Computed values

MoSSe (space group Pnma) by r2SCAN -> volume 17.7 Å³ per atom
K3PS3 (space group R3m, rhombohedral) by MS0 -> volume 28.1 Å³ per atom
Al3Ru4W (space group I4/mmm, tetragonal), -1.5% strain applied along the [100] axis by r2SCAN+D3(BJ) -> volume 13.4 Å³ per atom
AgSr2 (space group I4/mcm, tetragonal) by r2SCAN+SOC -> volume 38.2 Å³ per atom
In3Pd2 (space group P-3m1, trigonal), +1.2% strain applied along the [0001] axis by r2SCAN+SOC -> volume 20.0 Å³ per atom
CoGaRuTi (space group F-43m, cubic), at p = 8 GPa by r2SCAN -> volume 12.5 Å³ per atom
Ni3PtN (space group Pm-3m) by OFR2 -> volume 10.6 Å³ per atom
Cl6KLiPd (space group P312, trigonal) by mBEEF -> volume 26.8 Å³ per atom
Zr4InB2S (space group P-6m2) by r2SCAN+D3(BJ)-ATM -> volume 18.0 Å³ per atom
Cs2KIrH6 (space group Fm-3m) by r2SCAN -> volume 17.3 Å³ per atom
WNi4Al3 (space group I4/mmm) by PBEsol -> volume 12.3 Å³ per atom
GePb2S8Si (space group C2/m, monoclinic) by r2SCAN -> volume 22.1 Å³ per atom
O6SrTa2 (space group P4/mmm, tetragonal) by SOGGA -> volume 13.6 Å³ per atom; vs lab value: O6SrTa2 (Pnma): volume 13.12 Å³/atom (diffraction)
As3B2In (space group I-4m2, tetragonal) by r2SCAN -> volume 17.9 Å³ per atom
Ge3Si6Sn (space group I-4m2, tetragonal) by PBE0 -> volume 22.1 Å³ per atom
FH4Li5 (space group R-3m, rhombohedral) by PBEsol -> volume 8.0 Å³ per atom
OZn (space group I4/m, tetragonal) by SevenNet-l3i5 (machine-learned potential) -> volume 14.7 Å³ per atom; vs lab value: OZn (P63mc): volume 11.80 Å³/atom (diffraction)
RuRh3 (space group P-6m2) by BEEF-vdW -> volume 14.2 Å³ per atom
CGe3Pb2 (space group Cm, monoclinic), at p = 2 GPa by PBEsol -> volume 23.1 Å³ per atom
GeO4Si (space group I-4m2, tetragonal) by r2SCAN -> volume 9.4 Å³ per atom
IrN2 (space group P21/c), +2.4% biaxial strain in the (010) plane by CHGNet 0.3.0 (machine-learned potential) (remark: doubtful) -> volume 9.6 Å³ per atom
CdGa2N4Si (space group I-42m, tetragonal), at p = 10 GPa by r2SCAN -> volume 11.0 Å³ per atom
Li2NaSb (space group Fm-3m, cubic) by HSE06 -> volume 19.6 Å³ per atom
Y2Ir3Ga (space group R-3m) by r2SCAN -> volume 17.8 Å³ per atom
BiGeSe3 (space group R-3, rhombohedral) by HSE06+D3(BJ) -> volume 26.2 Å³ per atom
Al2Fe2InMn (space group I4/mmm, tetragonal) by HSE12 (remark: doubtful: the cell isn't fully relaxed) -> volume 15.7 Å³ per atom
Ba4BrFN2 (space group R-3m, rhombohedral) by PBEsol -> volume 25.1 Å³ per atom
CsNO2 (space group Amm2, orthorhombic) by vdW-DF3-opt2 -> volume 19.8 Å³ per atom
Ca2CuLa (space group P4mm, tetragonal) by HSE06 -> volume 33.5 Å³ per atom
In2BiSbSe4 (space group P2/m), +1.6% biaxial strain in the (001) plane by LDA -> volume 26.3 Å³ per atom
FrTl2NbS4 (space group I-42m), -1.6% uniaxial strain along [110] by r2SCAN -> volume 32.6 Å³ per atom
AlSi2Y2 (space group C2/m, monoclinic) by r2SCAN+D3(BJ) -> volume 20.0 Å³ per atom; vs lab value: AlSi2Y2 (Immm): volume 20.17 Å³/atom (diffraction)